(NH4)3Ta2(NH)3Cl7 (Cmcm): calculated and measured properties

Volume: calculated: r²SCAN+rVV10 13.29 Å³/atom | expt.: 12.52 Å³/atom (diffraction)